DFT results

In2PbF4, sheet; vdW-DF2; electron affinity 2.80 eV
CsBaIrH6 in F-43m, cubic, (110) surface plane, film 8.8 angstroms in thickness; WC; electron affinity 1.68 eV
Cs2PbF2Cl2 in I4/mmm, tetragonal, (100) surface plane, film 9.7 angstroms in thickness; r²SCAN+SOC; electron affinity 1.88 eV
BaInP in Pnma, (100) surface, 3.8 Å film; SG4; electron affinity 2.55 eV
Ag3PTe4 in Pmn21, (100) surface, 8.6 Å film; HSE06; electron affinity 3.25 eV
LiSrP in P6_3/mmc, hexagonal, (11-20) surface plane, film 10.9 angstroms in thickness; TASK; electron affinity 0.73 eV
Rb2O, (10-10) film, thickness of about 14 Å, with substitution of the outermost Rb by Cs; LDA; electron affinity 1.86 eV
BaFeO6I in P312, trigonal, (11-20) surface plane, film 7.9 angstroms in thickness; r2SCAN (remark: not the ground state); electron affinity 5.55 eV
KScSe2 in P-3m1, trigonal, (10-10) surface plane, film 13.6 angstroms in thickness; HSE06; electron affinity 2.83 eV
CaMg2AsSb in P3m1, trigonal, (11-20) surface plane, film 6.7 angstroms in thickness; HSEsol; electron affinity 3.42 eV
ordered WSe0.5Te1.5 in Cm, monoclinic, sheet, 1-layer slab; HSE06 (remark: doubtful); electron affinity 3.34 eV
Ca2GeS4 in Fddd, orthorhombic, (010) surface plane, film 12.1 angstroms in thickness; PBEsol; electron affinity 3.94 eV
GaAl4P2As3 in Imm2, orthorhombic, (100) surface plane, film 4.0 angstroms in thickness; HSE06; electron affinity 3.45 eV
InGaPAs in Pmm2, (010) surface, 18.3 Å film; HISS; electron affinity 4.04 eV
ZnTa2O6 in Imm2, orthorhombic, (100) surface plane, film 8.4 angstroms in thickness; r2SCAN; electron affinity 3.48 eV
ilmenite SnTiO3, sheet, 2-layer; r²SCAN+rVV10; electron affinity 3.37 eV
Al5NAs4 in Cm, monoclinic, (010) surface plane, film 7.7 angstroms in thickness; r2SCAN; electron affinity 3.90 eV
ordered In0.8Ga0.2As in I-4, tetragonal, (100) surface plane, film 19.0 angstroms in thickness; PBEsol; electron affinity 4.03 eV
KSnH in Ama2, orthorhombic, (100) surface plane, film 9.3 angstroms in thickness; HSE06; electron affinity 2.69 eV
MgCd2HgTe4 in R3m, rhombohedral, (11-20) surface plane, film 11.5 angstroms in thickness; HSE06; electron affinity 3.83 eV
Sb4S2SeTe3 in Cm, monoclinic, sheet, 2-layer; rVV10 (remark: doubtful); electron affinity 5.88 eV
LiBaGaP2 in C2/m, (100) surface, 21.6 Å film; PBEsol; electron affinity 2.90 eV
TbAgTe2 in P-42_1m, tetragonal, (100) surface plane, film 6.9 angstroms in thickness; HSE06 (remark: not the ground state); electron affinity 3.86 eV
MoSSe in R3m, rhombohedral, sheet, 1-layer slab; optB88-vdW (remark: doubtful); electron affinity 4.72 eV
Li2NbO3 in C2/m, (010) surface, 13.2 Å film; BEEF-vdW; electron affinity 3.46 eV
cryolite-type Na3ScF6, (001) surface plane, film 8.1 angstroms in thickness; HISS; electron affinity 0.76 eV
HfNAt in Pmmn, orthorhombic, sheet, 2-layer; rev-vdW-DF2; electron affinity 4.03 eV
Cs2RbI3 in Immm, orthorhombic, (100) surface plane, film 5.3 angstroms in thickness; HSE06; electron affinity 1.41 eV
ordered SnS1.5Se0.5 in P-1, triclinic, sheet, 2-layer; r²SCAN+rVV10; electron affinity 5.31 eV
Ba2OHI in C2/m, (100) surface, 6.1 Å film; HISS; electron affinity 1.45 eV
BiSeI in P2_1/m, monoclinic, sheet, 1-layer slab; LDA; electron affinity 4.82 eV; vs experiment: BiSeI (Pnma): electron affinity 4.1 eV (film, UPS ionisation energy minus the measured optical gap)
BeZnSe2, (010) film, t_film ≈ 8 Å, surface ∥ parent {110}_cubic; r2SCAN; electron affinity 2.78 eV